Computed values

| Compound | Symmetry | Case | measured | Functional | Remark | Result |
|---|---|---|---|---|---|---|
| Ga2LaN5Sc2 | R-3m | - | - | PBEsol | - | calculated smallest direct gap 0.708 eV |
| MgZnIn4O8 | F-43m | - | - | optPBE-vdW | doubtful | directionally averaged hole effective mass (harmonic mean) 1.660 mₑ |
| CuF2 (copper(II) fluoride) | Cmce | - | CuF2 (monoclinic distorted rutile, P21/c): ordered moment = 0.75 μB (for Cu, neutron powder diffraction) | HSE06+D3(BJ) | - | highest spin moment of any atom 0.841 μ_B |
| GaLaNi | C2/m | - | - | r2SCAN | - | DOS within ~0.2 eV of EF 0.682 states/eV per atom; unscreened plasma energy averaged over polarisation directions 4.064 eV; direction-averaged resistivity scaling figure of merit (ρ0λ) 13.68 10⁻¹⁶ Ω m² |
| Mg3ZnGe2O8 | R-3m | - | - | SevenNet-l3i5 (machine-learned potential) | - | ΔEf -2.12 eV per atom |
| anatase-type zirconia | I41/amd | (110) in-plane biaxial strain of +2.4% | unstrained ZrO2 (cubic, Fm-3m): thermal conductivity = 2 W/(m K) (ceramic); unstrained ZrO2 (phase not stated): thermal conductivity = 2 W/(m K) (ceramic, stabilised) | PBEsol | - | lowest zone-centre optic mode frequency (negative when imaginary) 98.04 cm⁻¹; mean κ_lat (T = 300 K) 12.26 W m-1 K-1; in-plane (⊥ c) lattice thermal conductivity at 300 K 14.58 W m-1 K-1; average κL at 300 K (isotopically pure) 12.37 W m-1 K-1 |
| ordered Sn0.4Si0.2Ge0.4 | R3m | - | - | GFN1-xTB (tight binding) | - | lowest zone-centre optic mode frequency (negative when imaginary) 11.41 cm⁻¹ |
| alpha-PbO2-type germanium dioxide | - | (001) in-plane biaxial strain of -0.75% | unstrained GeO2 (P42/mnm): electronic permittivity = 4.1 (in the basal plane); unstrained GeO2 (amorphous): refractive index = 1.607 (at 589 nm) | r2SCAN | - | lowest zone-centre optic mode frequency (negative when imaginary) 202.8 cm⁻¹; mean high-frequency relative permittivity 4.074; directionally averaged long-wavelength refractive index 2.018 |
| VRuCo2 | P4/mmm | - | - | BEEF-vdW | - | elastic constant C13 181.2 GPa; elastic constant C33 371.3 GPa; elastic constant C44 183.5 GPa; VRH Poisson's ratio 0.272; longitudinal acoustic velocity (polycrystalline average) 6.718 km/s; aggregate shear-wave velocity VS 3.760 km/s |
| AlAs6In6Sb | R3m | - | - | r2SCAN | - | ΔEf -0.37 eV per atom |
| CHf2N4 | P-3m1 | - | - | LDA | - | volume 11.8 Å³ per atom |
| Al3Pd2Y | P6/mmm | - | - | HISS | - | elastic constant C33 268.9 GPa; elastic constant C44 77.94 GPa; VRH Poisson's ratio 0.246; longitudinal acoustic velocity (polycrystalline average) 6.062 km/s; aggregate shear-wave velocity VS 3.520 km/s; Debye temperature derived from elastic moduli 448.6 K |